Relaxed structures from a DFT study of vanadium (V, which isn't a vacancy) on Pb's site in PbTiO3 (P4mm)

They can include metastable forms and reference structures, such as a clean host or a free molecule. Learned potentials proposed many of the starting structures, and made any amorphous part.

A periodic cell (O36Pb11Ti12V, charge +1, net moment 2 μB), relaxed in DD-RSH-CAM:
60
Lattice="7.6846 -3.8423 4.4826 3.8423 7.6846 -4.4826 -3.8423 7.6846 4.4826" pbc="T T T"
V 3.838 7.679 -3.567
O 3.838 5.884 -2.843
Ti 5.809 5.723 -2.364
O 1.898 5.75 -0.655
O 5.776 5.748 -0.658
O 1.907 9.625 -0.659
O 1.887 1.874 -0.614
Pb 7.7 3.84 0.088
Pb -0.026 3.859 0.101
Pb 3.852 3.861 0.114
Pb -0.016 7.69 0.144
Pb 7.672 7.713 0.129
Pb -0.016 11.516 0.11
Pb 3.866 11.517 0.139
Pb 3.85 7.708 0.172
O 1.793 -0.005 1.632
O -0.006 1.793 1.631
O 5.744 3.835 1.639
O 9.726 3.842 1.629
O 5.789 -0.001 1.66
O 3.828 1.882 1.662
O 7.702 1.956 1.661
O 1.884 3.831 1.667
O 7.697 5.723 1.662
O -0.01 5.775 1.678
O 3.833 5.754 1.656
O 1.928 7.691 1.676
O 5.77 7.687 1.671
O -0.006 9.595 1.686
O 3.845 9.624 1.683
O 1.886 11.54 1.68
Ti 5.765 1.917 2.104
Ti 9.563 1.875 2.123
Ti 1.959 1.963 2.098
Ti 1.905 5.773 2.119
Ti 5.753 5.755 2.11
Ti 9.562 5.809 2.119
Ti 1.911 9.599 2.138
Ti 5.792 9.631 2.156
O 1.932 1.929 3.804
O 5.776 1.91 3.809
O 1.922 5.783 3.825
O 5.769 5.763 3.814
O 1.919 9.599 3.846
O 5.82 -1.95 3.852
O -1.956 5.81 3.866
O 5.825 9.653 3.853
Pb 3.853 3.847 4.616
Pb 0.01 7.668 4.576
Pb 3.833 7.653 4.601
O 3.85 1.91 6.134
O 1.922 3.853 6.136
O 3.856 5.776 6.138
O 5.788 -0.006 6.17
O 5.757 3.843 6.152
O -0.004 5.794 6.172
O 5.793 7.692 6.175
Ti 5.751 1.951 6.648
Ti 1.961 5.756 6.635
Ti 5.755 5.735 6.653

A periodic cell (O36Pb11Ti12V, net moment 3 μB), relaxed in DD-RSH-CAM with forces of up to 0.12 eV/Å left:
60
Lattice="7.6846 -3.8423 4.4826 3.8423 7.6846 -4.4826 -3.8423 7.6846 4.4826" pbc="T T T"
V 3.844 7.679 -3.586
O 3.842 5.728 -2.847
Ti 5.79 5.727 -2.363
O 1.921 5.742 -0.66
O 5.785 5.734 -0.659
O 1.93 9.634 -0.668
O 1.938 1.926 -0.617
Pb -0.018 3.818 0.103
Pb 7.711 3.844 0.115
Pb 3.852 3.861 0.102
Pb -0.016 7.69 0.142
Pb 7.678 7.706 0.131
Pb 3.856 11.515 0.136
Pb -0.008 11.557 0.119
Pb 3.851 7.703 0.157
O 3.836 1.905 1.647
O -0.002 1.952 1.618
O 5.755 3.842 1.641
O 1.932 3.855 1.642
O 3.846 5.771 1.642
O 1.854 -0.003 1.684
O 5.768 -0.002 1.664
O 7.692 1.934 1.663
O 9.672 3.842 1.679
O 7.693 5.742 1.659
O -0.004 5.763 1.667
O 1.919 7.688 1.651
O 5.777 7.688 1.661
O 0 9.602 1.681
O 3.85 9.595 1.665
O 1.932 11.516 1.67
Ti 5.759 1.924 2.106
Ti 9.585 1.884 2.121
Ti 1.943 1.962 2.093
Ti 1.912 5.766 2.109
Ti 5.759 5.755 2.111
Ti 9.588 5.804 2.113
Ti 1.916 9.603 2.131
Ti 5.776 9.618 2.164
O 5.75 1.937 3.81
O 1.933 1.965 3.797
O 1.925 5.77 3.815
O 5.756 5.75 3.816
O 1.928 9.594 3.838
O 5.748 -1.9 3.861
O -1.902 5.758 3.856
O 5.761 9.589 3.864
Pb 3.843 3.843 4.64
Pb -0.006 7.67 4.601
Pb 3.83 7.662 4.616
O 5.749 0.015 6.146
O 3.838 1.929 6.159
O 1.901 3.846 6.173
O 5.771 3.844 6.163
O -0.004 5.781 6.154
O 3.839 5.759 6.168
O 5.751 7.671 6.156
Ti 5.758 1.935 6.638
Ti 5.759 5.749 6.649
Ti 1.935 5.76 6.643

A periodic cell (O36Pb11Ti12V, charge -1, net moment 2 μB), relaxed in DD-RSH-CAM:
60
Lattice="7.6846 -3.8423 4.4826 3.8423 7.6846 -4.4826 -3.8423 7.6846 4.4826" pbc="T T T"
V 3.84 7.67 -3.518
O 3.916 5.714 -2.849
Ti 5.79 5.723 -2.365
O 5.782 5.74 -0.656
O 1.946 9.635 -0.664
O 1.925 1.914 -0.626
O 1.924 5.754 -0.471
Pb 0.005 3.845 0.092
Pb 7.72 3.825 0.148
Pb 3.831 3.881 0.093
Pb 0.007 7.67 0.128
Pb 7.681 7.7 0.132
Pb 3.854 11.516 0.127
Pb 3.842 7.688 0.162
Pb -0.032 11.556 0.156
O 3.829 1.903 1.627
O 7.619 1.926 1.639
O 0.009 1.968 1.62
O 1.941 3.85 1.637
O 5.734 3.854 1.648
O 3.856 5.779 1.644
O 1.928 7.698 1.647
O 1.869 0.001 1.7
O 5.752 -0.018 1.658
O 9.657 3.915 1.69
O -0.016 5.767 1.657
O 7.685 5.762 1.659
O 5.779 7.694 1.669
O 0.012 9.582 1.684
O 3.854 9.588 1.674
O 1.958 11.501 1.669
Ti 5.76 1.925 2.093
Ti 1.945 1.955 2.087
Ti 1.912 5.769 2.057
Ti 5.764 5.756 2.11
Ti 9.595 5.807 2.111
Ti 1.917 9.604 2.131
Ti 9.602 1.898 2.221
Ti 5.776 9.623 2.158
O 5.742 -1.903 3.847
O 5.75 1.932 3.804
O 1.931 1.961 3.793
O 5.758 5.741 3.813
O -1.907 5.777 3.841
O 1.91 5.758 3.768
O 1.918 9.593 3.838
O 5.777 9.612 3.86
Pb 3.839 3.851 4.616
Pb 0.006 7.67 4.587
Pb 3.852 7.681 4.652
O 5.738 0.032 6.13
O 3.831 1.934 6.141
O 1.892 3.84 6.148
O 5.766 3.836 6.125
O 0.001 5.772 6.125
O 5.747 7.597 6.134
O 3.823 5.736 6.154
Ti 5.749 1.944 6.626
Ti 5.757 5.742 6.635
Ti 1.929 5.757 6.632

A periodic cell (O36Pb11Ti12V, charge -1), relaxed in DD-RSH-CAM with forces of up to 0.22 eV/Å left:
60
Lattice="7.6846 -3.8423 4.4826 3.8423 7.6846 -4.4826 -3.8423 7.6846 4.4826" pbc="T T T"
V 3.833 7.688 -3.065
O 3.834 5.735 -2.787
Ti 5.766 5.77 -2.406
O 1.888 5.775 -0.694
O 5.786 5.783 -0.687
O 1.903 9.621 -0.68
O 1.965 1.979 -0.623
Pb -0.029 3.907 0.075
Pb 3.818 3.863 0.09
Pb 7.649 3.879 0.074
Pb -0.022 7.689 0.127
Pb 7.673 7.716 0.109
Pb -0.012 11.479 0.099
Pb 3.853 11.521 0.122
Pb 3.855 7.718 0.152
O 5.747 -0.007 1.637
O 3.858 1.948 1.599
O 7.654 1.909 1.607
O 1.916 3.88 1.6
O 5.771 3.864 1.62
O -0.016 5.774 1.642
O 7.662 5.791 1.618
O 1.92 11.508 1.638
O 1.945 0.009 1.669
O -0.012 1.959 1.676
O 9.564 3.86 1.682
O 3.84 5.775 1.659
O 1.895 7.694 1.663
O 5.771 7.708 1.683
O -0.012 9.607 1.655
O 3.843 9.612 1.696
Ti 1.925 1.941 2.059
Ti 5.753 1.935 2.072
Ti 9.586 1.927 2.068
Ti 1.914 5.763 2.098
Ti 5.759 5.769 2.104
Ti 9.591 5.786 2.083
Ti 1.914 9.617 2.116
Ti 5.769 9.62 2.19
O 1.925 1.938 3.774
O 5.768 1.932 3.783
O 1.904 5.75 3.805
O 5.783 5.764 3.812
O 1.909 9.619 3.827
O 5.692 -1.852 3.857
O -1.869 5.718 3.87
O 5.728 9.567 3.889
Pb 0.026 7.671 4.569
Pb 3.849 7.671 4.613
Pb 3.822 3.83 4.661
O 5.744 0.044 6.122
O 0.018 5.748 6.11
O 5.74 7.658 6.12
O 3.835 1.937 6.179
O 1.91 3.841 6.172
O 5.766 3.848 6.163
O 3.828 5.759 6.167
Ti 1.915 5.768 6.64
Ti 5.745 5.763 6.644
Ti 5.748 1.934 6.654

A periodic cell (O36Pb11Ti12V, charge -1, net moment 2 μB), relaxed in HSE06:
60
Lattice="7.6846 -3.8423 4.4826 3.8423 7.6846 -4.4826 -3.8423 7.6846 4.4826" pbc="T T T"
V 3.833 7.667 -3.45
O 3.901 5.7 -2.839
Ti 5.786 5.72 -2.365
O 1.944 9.631 -0.651
O 1.925 1.915 -0.609
O 5.784 5.74 -0.641
O 1.93 5.762 -0.491
Pb -0.001 3.84 0.075
Pb 7.721 3.824 0.127
Pb 3.838 3.873 0.078
Pb -0.002 7.674 0.111
Pb 3.845 7.69 0.144
Pb 7.686 7.703 0.114
Pb 3.858 11.521 0.11
Pb -0.032 11.556 0.136
O 3.832 1.9 1.631
O 0.006 1.974 1.62
O 1.939 3.85 1.634
O 5.738 3.852 1.646
O 3.856 5.779 1.643
O 1.927 7.698 1.644
O 1.864 0 1.693
O 5.75 -0.02 1.658
O 7.639 1.927 1.651
O 9.651 3.898 1.688
O -0.016 5.767 1.656
O 7.686 5.76 1.662
O 5.781 7.695 1.667
O 0.011 9.583 1.682
O 3.855 9.588 1.668
O 1.957 11.5 1.666
Ti 5.769 1.923 2.097
Ti 1.944 1.956 2.084
Ti 1.911 5.771 2.058
Ti 5.764 5.758 2.108
Ti 9.596 5.806 2.111
Ti 1.917 9.604 2.129
Ti 9.604 1.897 2.208
Ti 5.777 9.625 2.157
O 5.754 1.931 3.821
O 1.931 1.958 3.804
O 5.757 5.746 3.827
O 1.912 5.764 3.783
O 5.746 -1.908 3.866
O -1.913 5.779 3.857
O 1.923 9.591 3.851
O 5.779 9.614 3.872
Pb 3.84 3.852 4.601
Pb 0.004 7.668 4.571
Pb 3.847 7.675 4.631
O 5.742 0.03 6.133
O 3.832 1.933 6.135
O 1.89 3.842 6.142
O 5.764 3.84 6.122
O 3.822 5.735 6.15
O -0.001 5.774 6.128
O 5.745 7.613 6.141
Ti 5.747 1.949 6.627
Ti 5.755 5.75 6.64
Ti 1.931 5.755 6.638

A periodic cell (O36Pb11Ti12V, charge -1, net moment 4 μB), relaxed in DD-RSH-CAM with forces of up to 0.15 eV/Å left:
60
Lattice="7.6846 -3.8423 4.4826 3.8423 7.6846 -4.4826 -3.8423 7.6846 4.4826" pbc="T T T"
V 3.84 7.682 -3.022
O 3.841 5.704 -2.796
Ti 5.801 5.734 -2.384
O 1.889 5.743 -0.67
O 5.808 5.756 -0.668
O 1.902 9.635 -0.662
O 1.977 1.973 -0.633
Pb -0.017 3.822 0.101
Pb 3.852 3.857 0.083
Pb 7.73 3.857 0.102
Pb -0.017 7.686 0.124
Pb 7.675 7.711 0.115
Pb -0.009 11.548 0.119
Pb 3.866 11.512 0.121
Pb 3.858 7.706 0.159
O 5.748 -0.011 1.65
O 3.867 1.949 1.609
O 7.661 1.892 1.631
O 1.939 3.869 1.611
O 5.778 3.851 1.631
O -0.005 5.764 1.649
O 3.85 5.771 1.636
O 7.669 5.788 1.64
O 1.91 7.685 1.643
O 1.938 11.504 1.649
O 1.979 0.002 1.669
O 0 1.979 1.673
O 9.547 3.846 1.681
O 5.769 7.697 1.662
O -0.005 9.601 1.658
O 3.849 9.599 1.668
Ti 5.761 1.926 2.085
Ti 9.566 1.886 2.098
Ti 1.963 1.963 2.075
Ti 1.916 5.757 2.084
Ti 5.767 5.756 2.098
Ti 9.572 5.802 2.106
Ti 1.916 9.608 2.103
Ti 5.775 9.615 2.166
O 5.757 1.934 3.795
O 1.964 1.959 3.788
O 1.923 5.747 3.791
O 5.765 5.754 3.806
O 1.922 9.6 3.811
O 5.703 -1.865 3.853
O -1.859 5.71 3.855
O 5.722 9.553 3.863
Pb 3.832 3.829 4.647
Pb -0.023 7.666 4.593
Pb 3.832 7.659 4.612
O 5.742 0.031 6.131
O 0.023 5.734 6.121
O 5.738 7.655 6.128
O 3.842 1.93 6.176
O 1.918 3.837 6.173
O 5.775 3.843 6.161
O 3.835 5.754 6.169
Ti 5.76 1.927 6.64
Ti 1.926 5.761 6.637
Ti 5.758 5.757 6.636

A periodic cell (O36Pb11Ti12V, charge -1, net moment 2 μB), relaxed in DD-RSH-CAM with forces of up to 0.11 eV/Å left:
60
Lattice="7.6846 -3.8423 4.4826 3.8423 7.6846 -4.4826 -3.8423 7.6846 4.4826" pbc="T T T"
V 3.831 7.68 -3.53
O 3.908 5.821 -2.781
Ti 5.797 5.751 -2.367
O 5.799 5.793 -0.66
O 1.907 1.915 -0.619
O 1.888 9.613 -0.649
O 1.868 5.756 -0.458
Pb 7.755 3.829 0.132
Pb 0.007 3.872 0.102
Pb 3.843 3.874 0.101
Pb 0.008 7.672 0.134
Pb 7.682 7.696 0.124
Pb 3.854 11.523 0.132
Pb 3.835 7.693 0.162
Pb -0.04 11.544 0.175
O 1.973 0.002 1.621
O 3.848 1.939 1.613
O 7.614 1.906 1.618
O 1.908 3.829 1.642
O 9.558 3.919 1.63
O 3.851 5.764 1.636
O 5.738 -0.023 1.657
O 0.008 1.857 1.707
O 5.755 3.864 1.651
O -0.018 5.772 1.671
O 7.672 5.806 1.656
O 1.932 7.698 1.663
O 5.75 7.702 1.654
O 0.003 9.578 1.691
O 3.845 9.616 1.666
O 1.912 11.523 1.673
Ti 1.959 1.934 2.085
Ti 5.767 1.924 2.086
Ti 1.915 5.763 2.06
Ti 5.769 5.762 2.105
Ti 9.576 5.794 2.124
Ti 1.914 9.609 2.132
Ti 5.781 9.618 2.147
Ti 9.579 1.919 2.23
O 5.767 -1.918 3.836
O 1.975 1.921 3.791
O 5.777 1.919 3.8
O 1.927 5.734 3.769
O 5.773 5.76 3.81
O 1.913 9.604 3.835
O 5.786 9.615 3.846
O -1.918 5.767 3.853
Pb 3.85 3.847 4.613
Pb -0.018 7.67 4.577
Pb 3.853 7.68 4.64
O 5.78 0.01 6.148
O 3.841 1.904 6.142
O 1.925 3.829 6.124
O 5.752 3.831 6.142
O 0.019 5.73 6.118
O 3.831 5.747 6.139
O 5.762 7.61 6.144
Ti 5.747 1.935 6.638
Ti 5.75 5.744 6.643
Ti 1.935 5.754 6.623
